Simulation summary

Within DD-RSH-CAM, 3R-molybdenum diselenide (ε_[1-100] = +1%, uniaxial) is found to have a calculated Eg^dir of 1.970 eV. Measurements on unstrained MoSe2 (P63/mmc) find a smallest direct gap of 1.42 eV (bulk). Within SevenNet-0 (machine-learned potential), Sc3Si [Pm-3m] is found to have a heat of formation of -0.42 eV atom⁻¹. hexagonal ZrO [P-62m] was studied in BLYP, where its heat of formation equals -2.78 eV atom⁻¹. NbWRu6Si4 [#139] was studied in SevenNet-l3i5 (machine-learned potential), where its G_VRH equals 58.56 GPa, its VRH-averaged elastic modulus E equals 162.6 GPa, its frequency of the highest optical mode at Γ in the computed cell equals 364.2 1/cm, its enthalpy of mixing ΔH_mix from the P4/mmm end members WRu3Si2 and NbRu3Si2 equals -26.59 meV/atom, its VRH Poisson's ratio equals 0.389 and its aggregate compressional wave velocity VP equals 5.693 km s⁻¹. In3Al2GaP6 [#12] was studied in r²SCAN, where its bulk elastic modulus equals 93 GPa. Within r²SCAN, β-tungsten disilicide (ε_[11-20] = +0.8%, uniaxial) is found to have a unit-cell edge length c of 6.592 Å, a density of 9.911 g/cm³, an average nearest-neighbor distance ⟨dNN⟩ of 2.559 Å, a shortest Si–neighbor distance in the first coordination shell of 2.551 Å, a longest Si bond length in the first coordination shell of 2.686 Å and an average Poisson strain of -0.152 %. In experiments on unstrained WSi2 (CrSi2 type (C40), P6222), the density is 10.12 g/cm³ (X-ray density). In experiments on unstrained WSi2 (CrSi2 type, hexagonal, P6222), a = 4.614, c = 6.414 Å (300 K). ordered MoAs0.5P0.5 [#26] was studied in PET-OMAD-S (machine-learned potential), where its bulk elastic modulus equals 188 GPa. Within HSE, LiYNiSi [#216] is found to have a minimum optical phonon frequency ω_min at the Γ point (imaginary modes negative) of 167.5 1/cm. Within LDA, Pt5Au [#123] (P = 5 GPa) is found to have a volume per atom of 14.9 Å3/atom. Within PBEsol+DMFT, NiAg4Sn [C2/m] (on the lattice of PdAg4Sn) is found to have a largest long-lived d-shell local moment in the paramagnetic state of 0.266 μB, a highest instantaneous on-site magnetic moment of the d electrons of 0.976 μB and a quasiparticle mass enhancement of 1.531. Within HSE, Ba2HfTiRh2P4 [#21] is found to have a bulk elastic modulus of 80 GPa. MgCd3Te3Se [#160] was studied in PET-OMAD-S (machine-learned potential) (remark: without LO-TO splitting), where its maximum zone-center phonon frequency (no LO-TO splitting) equals 264 1/cm. Within GGA-PBEsol, ordered Mg0.5Zn0.5S [#33] ((001)-plane biaxial strain: +0.5%) is found to have a calculated Eg^dir of 2.716 eV. Within GGA-PBEsol, ordered Si1.5Sn0.5O3 [#166] is found to have a ΘD (elastic) of 611.7 K. CaThBr6 [C2/m] was studied in r2SCAN+D3(BJ), where its average distance from Br to its 2 nearest neighbors equals 2.866 Å. Within PET-OMat-S (machine-learned potential), Mg3Hf2ZrNi6 [Immm] is found to have a polycrystalline transverse sound velocity of 2.511 km s⁻¹ and a ΘD (elastic) of 339.5 K. Within HISS, In2AlBP4 [#38] is found to have a calculated bandgap of 1.31 eV. Ta4ZrNbW2Co4 [#38] was studied in HSE, where its density of electronic states g(E) within roughly 0.4 eV on either side of the Fermi level equals 0.637 states/eV per atom. ordered Sr0.5Ca0.5O [#141] was studied in HSEsol, where its calculated bandgap equals 4.92 eV. Within r2SCAN+SOC, TaNbCo3Cu [#160] ((0001)-plane biaxial strain: +3%) is found to have a volume per atom of 13.1 Å3/atom. Within MN12-SX, Be [P63/mmc] (+3.6% shear strain between [0001] and [11-20]) is found to have a density of electronic states g(E) within roughly 0.2 eV on either side of the Fermi level of 0.055 states/eV per atom. Within LDA, Ga2At3 [#141] ((110)-plane biaxial strain: +1.5%) is found to have a minimum optical phonon frequency ω_min at the Γ point (imaginary modes negative) of -40.39 1/cm. Within ωB97X, Ca3SiO [Imma] (-3.6% uniaxial strain along [010], other dimensions held) is found to have a calculated Eg^dir of 3.762 eV. Measurements on unstrained Ca3SiO (Imma) find a band gap of 0.87 eV (powder, diffuse reflectance). Within r²SCAN, TiRh5 [Cmmm] (at 10 GPa) is found to have a minimum optical phonon frequency ω_min at the Γ point (imaginary modes negative) of 148.0 1/cm.